Compound, Symmetry, System, Functional, Remark, Result, experimental value
Pb4Bi2S5Te2, R-3m, -, DFT-LDA, -, calculated energy band gap 0.15 eV, -
AuInSe, "P4/mmm, #123", -, DFT (PBE), -, theoretical density 7.479 g/cm3; average nearest-neighbor distance ⟨dNN⟩ 2.796 Å; lattice constant a 3.744 Å; average nearest-neighbor distance at the 4-coordinate Au site 2.647 Å, -
Cd2ZnS3, I-4m2, "+3% uniaxial strain along [100], other dimensions held", DFT (PBEsol), -, electron band mass 0.12 m_e, -
MoV3O8, Cm, -, r2SCAN meta-GGA, -, V/N 11.4 Å³/atom, -
AlCuNiRu, "P4mm, #99", +1% [001] uniaxial strain, SevenNet-0 (machine-learned potential), doubtful: it relaxed to a cell whose proportions differ from the given one's by over 8%, V/N 12.6 Å³/atom, -
TaSSe, "P-6m2, #187", 1 GPa, r2SCAN meta-GGA, -, calculated energy band gap 0.00 eV, "TaSSe (phase not stated) at ambient pressure: band gap = 0 eV (a metal, no gap)"
beta-molybdenum monoboride, -, -, DFT (PBEsol), -, "density of states N(E) averaged over approximately EF ± 0.2 eV 0.445 states/eV per atom; average Fermi velocity 5.796 10⁵ m/s; Drude ħω_p (rms average over x, y and z) 6.795 eV; product of resistivity and electron mean free path, averaged over directions 7.089 10⁻¹⁶ Ω m²", -
Cd3HgS4, P3m1, +2% uniaxial strain along [11-20], r2SCAN meta-GGA, -, V/N 25.8 Å³/atom, -
ScAlP2, P3m1, -, DFT-LDA, -, V/N 22.4 Å³/atom, -
HgPbSe2, "R-3m, #166", -, MACE-MPA-0 (machine-learned potential), -, V/N 26.9 Å³/atom, -
Al2Ga3InP6, "Pm, #6", -, SevenNet-l3i5 (machine-learned potential), -, G_VRH 38.79 GPa; VRH Young's modulus 98.59 GPa; Poisson's ratio (Voigt–Reuss–Hill average) 0.271; Vickers hardness predicted by an empirical model 5.858 GPa; aggregate compressional wave velocity VP 5.854 km s⁻¹; transverse sound velocity vt of the polycrystalline aggregate 3.282 km s⁻¹, -
Ni3GeSi, "Cmcm, #63", -, PET-OMat-S (machine-learned potential), -, lowest q = 0 optical phonon frequency ν_opt (minus sign if imaginary) 106.2 cm⁻¹, -
Ti2CsP2, "I4/mmm, #139", -, PET-OMat-S (machine-learned potential), without LO-TO splitting, highest phonon wavenumber at q = 0 (without LO–TO splitting) 382 cm⁻¹, -
Pb3SiGe4, "P3m1, #156", +0.75% [1-100] uniaxial strain, DFT (PBEsol), -, mean transverse strain ε_trans -0.194 %, -
NiCoMn2Sb2, "R3m, #160", -, MACE-MPA-0 (machine-learned potential), -, compression modulus 109 GPa, -
NbSi4C3Ge2, P3m1, at 6 GPa, GFN1-xTB (tight binding), -, density of states N(E) averaged over approximately EF ± 0.2 eV 0.489 states/eV per atom, -
cubic perovskite potassium tantalate, -, (001)-plane biaxial strain: +1%, SevenNet-l3i5 (machine-learned potential), without LO-TO splitting, highest phonon wavenumber at q = 0 (without LO–TO splitting) 511 cm⁻¹, "unstrained KTaO3 (cubic perovskite, Pm-3m): highest zone-centre phonon = 838 cm⁻¹ (295 K, infrared reflectance)"
HfNiO3, "R3c, #161", -, r2SCAN meta-GGA, -, V/N 11.1 Å³/atom, -
H2NiO2, "P-3m1, #164", -, PBE+D2, -, largest local spin magnetic moment μ_spin 1.601 μ_B, "ordered moment = 2 μB (beta, brucite type, powder, for Ni, neutron diffraction)"
MoRu2Al, Fm-3m, -, SevenNet-l3i5 (machine-learned potential), -, G_VRH 63.54 GPa; VRH Young's modulus 175.9 GPa; elastic stiffness constant C11 306.8 GPa; elastic stiffness constant C12 226.6 GPa; elastic stiffness constant C44 86.50 GPa; Poisson's ratio (Voigt–Reuss–Hill average) 0.384, -
TiWO4, "I-4m2, #119", -, r2SCAN meta-GGA, -, V/N 11.0 Å³/atom, -
Rb2FBr, "P4/mbm, #127", +0.5% [100] uniaxial strain, DFT (PBE), doubtful, hole eff. mass (directional harmonic avg.) 1.124 m_e, -
AlGa2P3, "P3m1, #156", -2.4% [1-100] uniaxial strain, GFN1-xTB (tight binding), -, E_strain 3.990 meV per atom; σ_uniaxial (tensile > 0) -2.427 GPa, -
Ti5RuAlC3, R3m, -, MACE-MPA-0 (machine-learned potential), without LO-TO splitting, highest phonon wavenumber at q = 0 (without LO–TO splitting) 659 cm⁻¹, -
PbLaGe, "P-6m2, #187", -, DFT (PBEsol), -, V/N 28.7 Å³/atom, -
AuInO, "P-42m, #111", -, DFT (PBEsol), without LO-TO splitting, highest phonon wavenumber at q = 0 (without LO–TO splitting) 576 cm⁻¹, -
CoSnO2, "Pmmm, #47", -, DFT (PBE), -, theoretical density 6.825 g/cm3; average nearest-neighbor distance ⟨dNN⟩ 2.273 Å; lattice constant a 3.278 Å; unit-cell parameter b 3.422 Å; unit-cell edge length c 4.547 Å; average nearest-neighbor distance at the 6-coordinate Sn site 2.337 Å, -
MgCd3Zn2Te6, P3m1, -1% biaxial strain in the (0001) plane, SevenNet-l3i5+D3(BJ) (machine-learned potential), -, V/N 31.9 Å³/atom, -
Zr3Si3N8, "C2, #5", -, DFT (PBEsol), doubtful, hole eff. mass (directional harmonic avg.) 1.435 m_e, -
Na3CuI4, P-43m, -, PW91, -, G_VRH 2.16 GPa; VRH Young's modulus 6.24 GPa; elastic stiffness constant C44 2.56 GPa, -
Hf2ZrVO8, Pmm2, -, DFT (PBE), -, largest local spin magnetic moment μ_spin 1.061 μ_B, -
TiSSe, "P-3m1, #164", -, PBE+D3(BJ), -, elastic stiffness constant C33 60.13 GPa; elastic stiffness constant C44 21.79 GPa, -